Calculations on CuAl2-type CrSb2 (I4/mcm) (spins alternating (001) planes) with DFT (PBE) yield a lattice parameter a of 6.574 angstrom, a unit cell dimension c of 5.994 angstrom, a ρ$_{calc}$ of 7.576 g cm⁻³ and an average nearest-neighbour interatomic distance of 2.897 angstrom. Measurements on CrSb2 (loellingite, Pnnm) find a density of 7.25 g/cm³ (80 K).
With DFT (PBE), we obtain for TiSiC$_{2}$ (P3m1) (-1% biaxial strain in the (0001) plane) a lattice parameter a of 3.217 angstrom, a unit cell dimension c of 5.214 angstrom, a ρ$_{calc}$ of 3.554 g cm⁻³, an average nearest-neighbour interatomic distance of 1.922 angstrom, a minimum distance from C to its nearest neighbors of 1.891 angstrom and a longest C–neighbour distance in the first coordination sphere of 2.122 angstrom.
Calculations on NdMn$_{2}$Si$_{2}$ (I4/mmm) with DFT (PBEsol) yield a lattice parameter a of 3.873 angstrom, a unit cell dimension c of 10.45 angstrom, a ρ$_{calc}$ of 6.572 g cm⁻³, an average nearest-neighbour interatomic distance of 2.481 angstrom, a minimum distance from Nd to its nearest neighbors of 3.028 angstrom and a longest Nd–neighbour distance in the first coordination sphere of 3.253 angstrom. In the lab, NdMn2Si2 (I4/mmm) shows a = 4.011, c = 10.552 Å (diffraction).
With DFT (PBE), we obtain for ordered Cd$_{0.25}$Zn$_{0.75}$Se (Pmm2) a lattice parameter a of 4.124 angstrom, a lattice constant b of 8.286 angstrom, a unit cell dimension c of 5.861 angstrom, a ρ$_{calc}$ of 5.177 g cm⁻³, an average nearest-neighbour interatomic distance of 2.509 angstrom and a minimum distance from Zn to its nearest neighbors of 2.480 angstrom.